According to WC, PbTh [#166] (remark: doubtful: it includes the strain energy of another functional's geometry) has an energy relative to the P4/mmm phase of 97.07 meV atom⁻¹.

At the r2SCAN meta-GGA level, SnZn₄Mn [#160] (remark: doubtful) shows a V/N of 16.4 A^3/atom.

According to DFT (PBEsol), ZnSiPAs [#9] has a heat of formation of -0.24 eV/atom.

At the OFR2 level, ordered Mg₀.₅Zn₁.₅CoSi [#156] (remark: doubtful: it includes the strain energy of another functional's geometry) shows a heat of formation of -0.24 eV/atom.

At the SCAN0 level, CdIn2S4 [R-3m] (on the lattice of CdBi2S4) shows a computed band gap of 2.46 eV. When unstrained CdIn2S4 (thiospinel, Fd-3m) is measured, the band gap is 2.3 eV (powder, UV-vis/NIR diffuse reflectance).

According to PET-MAD-S 1.6 (machine-learned potential), TiZnH₆ [#225] (remark: doubtful: the cell is unstable against strain in DFT) has a Hill shear modulus of 27.22 GPa, a Young's modulus (Voigt–Reuss–Hill average) of 69.79 GPa, an elastic stiffness coefficient c11 of 110.4 GPa, an elastic stiffness coefficient c12 of 24.86 GPa, an elastic stiffness coefficient c44 of 19.95 GPa and an isotropic Poisson ratio (VRH) of 0.282.

According to DFT (PBEsol), L10 GaMn [#123] (+3% strain along the [110] axis, no transverse cell relaxation) (remark: not the ground state) has a D(E) averaged from about 0.4 eV below to about 0.4 eV above E_F of 1.294 states/eV per atom, a largest on-site spin moment of 2.431 μ_B and a uniaxial stress σ (positive in tension) of 1.353 GPa.

According to DFT (PBEsol), HgBeSi₂As₄ [#82] has a directional harmonic mean hole mass ⟨1/m_h*⟩⁻¹ of 0.160 m₀.

At the mBJ level, hafnium(IV) silicate [#65] shows a computed min. direct gap of 3.597 eV.

At the HSE06 hybrid DFT level, SnCd₄Se₂Te₃ [#160] (with the lattice vectors of Pb₄SnSe₂Te₃) shows a computed min. direct gap of 0.581 eV.

At the BEEF-vdW level, ordered InTe₀.₅Se₀.₅ [#164] shows a heat of formation of -0.42 eV/atom.

At the HSE06 hybrid DFT level, double perovskite DyBa₂SbO₆ shows a net spin moment of 0.50 Bohr magnetons per atom.

According to HISS, Ga₂Ni₄FeMn [#123] has a computed band gap of 0.00 eV.

At the N12 level, PbSnO3 [R-3] shows a median energy of optical transitions of 6.069 eV.

At the MEAM (force field) level, VCo3 [P63/mmc] (+1.5% biaxial strain in the (0001) plane) shows a strain energy of 4.560 meV atom⁻¹ and an average in-plane stress (tensile positive) of 4.231 GPa.

According to MACE-MPA-0 (machine-learned potential), SnGdO [#129] has a Hill shear modulus of 29.36 GPa, a Young's modulus (Voigt–Reuss–Hill average) of 77.74 GPa, an elastic stiffness coefficient c11 of 113.7 GPa, an elastic stiffness coefficient c12 of 54.77 GPa, an elastic stiffness coefficient c13 of 48.13 GPa and an elastic stiffness coefficient c33 of 133.3 GPa.

According to r2SCAN+rVV10, MoRe₂Te₆ [#12] (pressurized to 8 GPa) has a V/N of 22.0 A^3/atom.

At the CHGNet 0.3.0 (machine-learned potential) level, B-ditantalum pentoxide (-2% isotropic strain within the (100) plane) shows a V/N of 12.1 A^3/atom. In the lab, unstrained Ta2O5 (Pmmm) shows a volume of 12.73 Å³/atom (diffraction).

At the HSEsol level, Zr3SiP [Cmcm] shows a computed band gap of 0.00 eV.

At the HSE06 hybrid DFT level, Rb2SeCl4Br2 [I4/mmm] (on the lattice of Rb2SCl4Br2) shows a computed band gap of 2.82 eV.

At the HSE06 hybrid DFT level, HfNa₂Cl₄Br₂ [#12] shows a heat of formation of -1.84 eV/atom.

According to DFT (PBEsol), Cu₂YGeP [#107] has a heat of formation of -0.62 eV/atom.

At the DFT (PBEsol) level, CsGeSbBr₆ [#149] shows an elastic stiffness coefficient c33 of 11.82 GPa, an elastic stiffness coefficient c44 of 4.97 GPa, an isotropic Poisson ratio (VRH) of 0.359, a longitudinal sound velocity v_l (polycrystalline) of 2.130 km/s, a v_t (polycrystal) of 0.999 km/s and a θ_D from the mean sound velocity of 97.89 K.

According to r2SCAN meta-GGA, Rb2LiNiF6 [Fm-3m] (no spin) (remark: doubtful: it includes the strain energy of another functional's geometry) has a total energy relative to the FM-initialised calculation of 520.5 meV per Ni atom.